DFT results

compound; symmetry; system; functional; remark; result; experiment
strontium calcium zinc arsenide SrCaZnAs2; Cmc21; +0.8% isotropic strain within the (100) plane; HSE; -; "a-axis lattice constant 4.267 Å; lattice parameter b 16.80 Å; c-axis lattice parameter 7.145 Å; mass density 4.447 g/cc; average distance from each atom to its closest neighbor 2.761 Å; shortest As nearest-neighbour distance 2.541 Å"; -
Zr2SSeTe2; P3m1; -; r²SCAN+rVV10; -; "a-axis lattice constant 3.862 Å; c-axis lattice parameter 12.85 Å; mass density 5.489 g/cc; average distance from each atom to its closest neighbor 2.720 Å; shortest Te nearest-neighbour distance 2.908 Å; first-shell Te bond distance (max.) 2.920 Å"; -
rubidium bisulfide; P21/m; +1.5% isotropic strain within the (010) plane; r²SCAN; -; "a-axis lattice constant 4.656 Å; lattice parameter b 5.076 Å; c-axis lattice parameter 7.002 Å; mass density 2.428 g/cc; average distance from each atom to its closest neighbor 1.924 Å; shortest S nearest-neighbour distance 1.345 Å"; -
Al5As2P3; R3m; -; r²SCAN; -; "a-axis lattice constant 3.926 Å; c-axis lattice parameter 48.09 Å; mass density 2.930 g/cc; average distance from each atom to its closest neighbor 2.386 Å; shortest As nearest-neighbour distance 2.426 Å; first-shell As bond distance (max.) 2.454 Å"; -
CsSScSe; R3m; -; r²SCAN; -; "a-axis lattice constant 3.956 Å; c-axis lattice parameter 24.53 Å; mass density 4.328 g/cc; average distance from each atom to its closest neighbor 2.872 Å"; -
intermetallic NiPdAu2Sn8; I4/mmm; -; r²SCAN; -; "a-axis lattice constant 6.480 Å; c-axis lattice parameter 13.32 Å; mass density 8.960 g/cc; average distance from each atom to its closest neighbor 2.767 Å"; -
cadmium zinc sulfide CdZn2S3; R3m; -; GGA-PBEsol; -; "a-axis lattice constant 3.880 Å; c-axis lattice parameter 28.92 Å; mass density 4.484 g/cc; average distance from each atom to its closest neighbor 2.348 Å"; -
zinc-blende indium monoantimonide; F-43m; -; r²SCAN; -; "a-axis lattice constant 6.558 Å; mass density 5.571 g/cc; average distance from each atom to its closest neighbor 2.840 Å; shortest In nearest-neighbour distance 2.840 Å; first-shell In bond distance (max.) 2.840 Å"; a = 6.479 Å (zincblende), density = 5.77 g/cm³ (300 K)
intermetallic CaMg2Pt2; I4/mmm; -; r²SCAN; -; "a-axis lattice constant 4.159 Å; c-axis lattice parameter 11.83 Å; mass density 7.771 g/cc; average distance from each atom to its closest neighbor 2.745 Å; average distance d_avg from Pt to the 5 nearest atoms 2.648 Å"; -
AlGa2PSb2; P3m1; -1.5% [1-100] uniaxial strain; r²SCAN; -; "a-axis lattice constant 4.150 Å; c-axis lattice parameter 10.33 Å; mass density 4.707 g/cc; average distance from each atom to its closest neighbor 2.499 Å; shortest P nearest-neighbour distance 2.358 Å; first-shell P bond distance (max.) 2.513 Å"; -
tau-MnAl; P4/mmm; -; r²SCAN; -; "a-axis lattice constant 2.719 Å; c-axis lattice parameter 3.623 Å; mass density 5.080 g/cc; average distance from each atom to its closest neighbor 2.641 Å"; "a = 2.77, c = 3.54 Å (τ, tetragonally distorted CsCl type); MnAl (τ (L1_0), P4/mmm): density = 5.2 g/cm³"
intermetallic MnFe2Ni; I4/mmm; +1% isotropic strain within the (001) plane; GGA-PBEsol; doubtful; "a-axis lattice constant 3.489 Å; c-axis lattice parameter 7.081 Å; mass density 8.681 g/cc; average distance from each atom to its closest neighbor 2.467 Å; shortest Fe nearest-neighbour distance 2.467 Å; first-shell Fe bond distance (max.) 2.485 Å"; -
zinc-blende cadmium(II) telluride; F-43m; +1% [111] uniaxial strain; r²SCAN; -; "a-axis lattice constant 6.568 Å; mass density 5.628 g/cc; average distance from each atom to its closest neighbor 2.842 Å; shortest Cd nearest-neighbour distance 2.842 Å; first-shell Cd bond distance (max.) 2.849 Å; mean lateral strain ε_lat -0.288 %"; "unstrained CdTe (F-43m): density = 5.85 g/cm³ (300 K); unstrained CdTe (zincblende, F-43m): a = 6.48 Å (300 K)"
strontium iridium iron boride SrIrFeB2; I-4m2; -; r²SCAN; -; "a-axis lattice constant 3.801 Å; c-axis lattice parameter 10.69 Å; mass density 7.682 g/cc; average distance from each atom to its closest neighbor 2.299 Å"; -
intermetallic Ti4RuPd; P4/mmm; -3% isotropic strain within the (001) plane; r²SCAN; -; "a-axis lattice constant 2.986 Å; c-axis lattice parameter 10.20 Å; mass density 7.281 g/cc; average distance from each atom to its closest neighbor 2.677 Å; shortest Ru nearest-neighbour distance 2.622 Å; first-shell Ru bond distance (max.) 2.622 Å"; -
beta-YDS; C2/m; +0.75% isotropic strain within the (100) plane; r²SCAN; -; "a-axis lattice constant 6.851 Å; lattice parameter b 9.059 Å; c-axis lattice parameter 4.769 Å; mass density 3.972 g/cc; average distance from each atom to its closest neighbor 1.744 Å; shortest O nearest-neighbour distance 1.625 Å"; "Y2Si2O7 (C2/m): a = 6.873, b = 8.97, c = 4.718 Å (298 K, on the paper's own axes); unstrained Y2Si2O7 (keiviite, monoclinic, thortveitite group, C2/m): density = 4.05 g/cm³"